compound, symmetry, lab value, theory, volume [Å³ per atom]
ZrNbTe4, C2/m, -, r2SCAN, 30.2
Bi2InO5, Pnma, -, r2SCAN, 14.8
Ag3Sn2Ge3P6, I-43m, volume 20.26 Å³/atom (diffraction), r2SCAN, 20.9
SrRh2Al3, P6/mmm, -, r2SCAN, 18.3
half-Heusler NbRuSb, F-43m, -, r²SCAN+rVV10, 19.3
CdZn2S3, Cmc21, -, r²SCAN+rVV10, 21.1
Tl3SiTe3, P-1, -, r²SCAN+rVV10, 33.5
Ba3In4O9, R32, -, r2SCAN, 15.4
MnIn7As8S32, I-4, -, r²SCANh, 26.2
V4SiSb2, I4/mcm, -, r2SCAN, 17.0
BaAg, Pnma, volume 35.86 Å³/atom (diffraction), r2SCAN, 36.3
LaCu2Al3, P6/mmm, -, r2SCAN, 17.6